When neodymium scandate (NdScO₃) [Pnma, no. 62] is calculated with revPBE, the second-order elastic constant C33 is 263 GPa, the second-order elastic constant C44 is 79.5 GPa and the second-order elastic constant C66 is 94.4 GPa.
We ran vdW-DF-cx on cubic thoria and found that its modulus of elasticity in shear (isotropic) is 93.7 GPa, its polycrystalline Young's modulus E is 243 GPa, its Poisson's ratio of a randomly oriented polycrystal is 0.298, its second-order elastic constant C11 is 365 GPa, its second-order elastic constant C12 is 119 GPa and its second-order elastic constant C13 is 119 GPa. In experiments on it, the shear modulus is 94.2 GPa (thorianite, fluorite type), the Young's modulus is 238 GPa (298 K), the Poisson's ratio is 0.28 (cubic), the C11 is 367 GPa (cubic, single crystal, 298 K) and the C12 is 106 GPa (fluorite, single crystal).
When hcp technetium [P6₃/mmc, no. 194] is calculated with BLYP, the unit-cell edge length a is 2.795 angstrom and the lattice constant c is 4.454 angstrom. Experimentally, Tc (P63/mmc) has a = 2.743, c = 4.4 Å (hexagonal).
We ran DFT (PBEsol) on YAl2 [Fd-3m] and found that its atomic volume is 19.9 Å^3/atom.
We ran revTPSS on Ni₂TiAl [Fm3̄m, no. 225] and found that its unit-cell edge length a is 5.831 angstrom. Measurements on Ni2TiAl (Fm-3m) find a = 5.86 Å (L2_1).
When calcium metavanadate (CaV₂O₆) [C2/m, no. 12] is calculated with RPBE (remark: it relaxed far from the starting structure), the static dielectric constant ε_0 is 13.1. Measurements on it find a static permittivity of 10.2 (monoclinic, ceramic, microwave frequency, 95.5% dense).
When VMoO5 [P4/n] is calculated with HSEsol, the E_form is -2.23 eV/atom.
We ran optB88-vdW on 3C-elemental silver and found that its second-order elastic constant C33 is 117 GPa, its second-order elastic constant C44 is 40.9 GPa and its second-order elastic constant C66 is 40.9 GPa. In the lab, it shows a C44 of 46.1 GPa (fcc, 298 K).
When strontium copper oxychloride (Sr₂CuO₂Cl₂) [I4/mmm, no. 139] is calculated with HSE06 hybrid DFT, the calculated smallest direct gap is 3.55 eV.
When antimony sulfobromide (SbSBr) [Pnma, no. 62] (based on the r²SCAN-rVV10 crystal structure) is calculated with PBEsol-1/2, the calculated band gap is 2.71 eV. As measured, it has a band gap of 2.22 eV (SbSI type).
When rutile magnesium fluoride [P4₂/mnm, no. 136] is calculated with DFT-LDA, the bulk modulus B_0 is 112 GPa. In the lab, it shows a bulk modulus of 99.6 GPa (rutile, isothermal, converted from adiabatic, ultrasonic).
We ran revPBE+D3 on zirconium dodecaboride (ZrB₁₂) [Fm3̄m, no. 225] and found that its unit-cell edge length a is 7.322 angstrom. In the lab, it shows a = 7.408 Å.
When BaY₂ZnO₅ [Pnma, no. 62] is calculated with HSEsol, the E_form is -3.10 eV/atom.
We ran HSE06+D3 on C15 HfCo₂ and found that its magnetic moment per atom is 0.70 μB per atom.
We ran vdW-DF3-opt2 on Na₂Ti₂As₂O [I4/mmm, no. 139] and found that its compressional wave velocity v_p is 5.23 km s⁻¹, its transverse sound speed c_T is 2.82 km s⁻¹ and its Debye characteristic temperature is 356 K.
We ran BLYP on Nb3Br8 [R-3m] (remark: it relaxed far from the starting structure; in its own antiferromagnetic order) and found that its magnetic moment per atom is 0.00 μB per atom.